Simulation summary

Task: estimate the PBEsol result for a (100) film of AgNiO₂ (silver nickelate) (thickness: approx. 10 Å, indexing: ordered cell, substitution: Se for outermost O).
Answer: WF 4.83 eV

Task: estimate the PET-MAD-S 1.6 (machine-learned potential) result for V₂Ga₃ (P-1, No. 2).
Answer: volume 14.3 A^3/atom

Task: estimate the r2SCAN result for a (10-11) slab of La₂PtAl₆Si₄ (R-3m, No. 166) (3.6 Å slab).
Answer: γ_surf 1.20 J m⁻²

Task: estimate the WC result for Y₂CuS (P2₁/m, No. 11).
Answer: density of states within about 0.4 eV of the Fermi energy 0.591 states/eV per atom

Q: What does v2-sregTM give for the (110) surface of Sr2Ir (Fm-3m) (12.6 Å film)?
A: The WF is 2.94 eV.

Q: What does rMS-RPBEl give for CaMgAuIn (C2/m)?
A: The calculated bandgap is 0.00 eV.

Task: estimate the LDA+U result for the point defect Zn_{Si} in thortveitite (scandium disilicate) (C2/m, No. 12) (site fraction 1/8).
Answer: calculated largest energy gap near the Fermi level 4.142 eV and calculated energy separation between the highest filled and lowest empty states 0.000 eV

Task: estimate the r2SCAN+D3(BJ) result for Ta2AgF12 (P-1).
Answer: volume 14.1 A^3/atom
When it is measured, the volume is 14.84 Å³/atom (diffraction).

Q: What does HSE06 give for the neutral point defect Vac_{Sc} (5-fold site) in Sc₅Se₄ (I4/m, No. 87) (27 atoms/cell)?
A: The density of states within about 0.4 eV of the Fermi energy is 0.623 states/eV per atom.

Q: What does r2SCAN give for Nb₂MoSe₂Te₄ (P3m1, No. 156)?
A: The density of states within about 0.4 eV of the Fermi energy is 0.593 states/eV per atom.

Task: estimate the vdW-DF3-opt1 result for the (010) surface of Sc2CuGe2 (C2/m) (4.0 Å film) (remark: doubtful: it includes the strain energy of another functional's geometry).
Answer: γ_surf 1.69 J m⁻²

Task: estimate the r2SCAN+rVV10 result for Bi substituting for Li in ferroelectric LiNbO3 (R3c) (1 in 8) (remark: doubtful: the moment doesn't fit the electron count, so bands are partly filled on this k-mesh).
Answer: cell spin magnetic moment 0.736 Bohr magnetons and maximum local spin moment 0.075 Bohr magnetons

Q: What does PBEsol give for a neutral N interstitial in La3Si2N3O4 (I-4m2) (60-atom cell)?
A: The cell spin magnetic moment is 1 Bohr magnetons and the maximum local spin moment is 0.187 Bohr magnetons.

Q: What does HSE12s give for the (11-20) surface of Au2Sb (P63/mmc) (10.4 Å film)?
A: The WF is 4.75 eV.

Task: estimate the LDA result for the neutral point defect Cᵢ in RhPd₂In₄ (I4/mmm, No. 139) (relative to the pure elements, supercell of 28 atoms) (remark: doubtful: it includes the strain energy of another functional's geometry).
Answer: E_f 4.19 eV

Task: estimate the r2SCAN result for In₅Ga₂Sn₄ (C2/m, No. 12).
Answer: length of lattice vector a 20.04 Å, unit-cell edge length b 3.198 Å and c-axis lattice parameter 9.029 Å

Task: estimate the sX-LDA result for a (11-20) slab of B₂PSb (R3m, No. 160) (5.2 Å slab) (remark: doubtful: it includes the strain energy of another functional's geometry).
Answer: γ_surf 1.50 J m⁻²

Task: estimate the PBEsol result for the point defect Mg_{Zr} (7-fold site) in Zr₅Te₄ (I4/m, No. 87) (site fraction 1/15).
Answer: density of states within about 0.4 eV of the Fermi energy 0.655 states/eV per atom

Task: estimate the optB88-vdW result for ordered Sr₀.₂₅Ca₀.₇₅Mg (P4/mmm, No. 123) (remark: doubtful: it includes the strain energy of another functional's geometry).
Answer: formation energy per atom -0.12 eV/atom

Q: What does LDA give for a sheet of HfP₂O₆F₂ (P-3m1, No. 164) (3L)?
A: The calculated bandgap is 4.80 eV.

Task: estimate the PBEsol result for a (11-20) slab of CaPtGa (P-6m2, No. 187) (10.7 Å slab).
Answer: γ_surf 1.17 J m⁻²

Task: estimate the r2SCAN result for a neutral Ru vacancy in RuCo2Cu (P4/mmm) (32-atom cell).
Answer: average outward relaxation of the first-neighbor shell around the defect -0.033 Å and maximum displacement of a host atom from its unrelaxed position 0.078 Å

Task: estimate the r2SCAN result for Li substituting for Cu in Pt7Cu (Fm-3m) (1 in 4).
Answer: length of lattice vector a 7.802 Å, doped-site bond distance d_avg, averaged over the 12 nearest neighbours 2.755 Å and atomic volume change ΔΩ/Ω0 -0.116 %

Task: estimate the PBEsol result for Ta₃Ru (P4/mmm, No. 123).
Answer: calculated bandgap 0.00 eV